DFT results

rSCAN predicts that cubic Rb2S (under uniaxial strain of +2.25% in the [001] direction) has an effective mass of electrons of 0.35 mₑ. PBE+D3(BJ) gives wurtzite AlN (space group P63mc) (+2% uniaxial strain along [11-20]) an effective mass of electrons of 0.30 mₑ. GLLB-SC predicts that zinc-blende CdS (space group F-43m) (+1.2% biaxial strain in the (001) plane) has an effective mass of electrons of 0.17 mₑ. As measured, unstrained CdS (P63mc) has an electron mass of 0.2 m_e (0 K). DFT-PBE predicts that BaMg2P2 (space group P-3m1) has an effective mass of electrons of 0.39 mₑ. DFT-PBE predicts that B2NP (space group P3m1) has an effective mass of electrons of 0.42 mₑ. DFT-PBEsol predicts that GaP ((001) in-plane biaxial strain of +2.4%, no out-of-plane cell relaxation) (remark: doubtful) has an effective mass of electrons of 0.09 mₑ. In the lab, GaP (F-43m) shows an electron mass of 0.25 m_e (n-type, cyclotron mass, B along [100], pulsed-field cyclotron resonance). DFT-PBEsol gives cubic BaSnO3 (space group Pm-3m) (at 10 GPa) an effective mass of electrons of 0.20 mₑ. As measured, BaSnO3 (cubic perovskite, Pm-3m) has an electron mass of 0.19 m_e (doped, film, 300 K, FTIR free carrier absorption with Hall carrier concentration). DFT (LDA) gives MgCaO2 (space group R-3m) an effective mass of electrons of 0.68 mₑ. GLLB-SC gives ordered Sc0.5Al0.5N (space group R-3m) ((0001) biaxial strain, ε = +1.6%) an effective mass of electrons of 0.43 mₑ. DFT-r2SCAN predicts that alpha-GeTe (space group R3m) (-1% biaxial strain in the (0001) plane) has an effective mass of electrons of 0.19 mₑ. DFT-PBEsol gives CaMg2As2 (space group P-3m1) an effective mass of electrons of 0.36 mₑ. DFT-PBEsol predicts that CdZnTe2 (space group P-4m2) has an effective mass of electrons of 0.07 mₑ.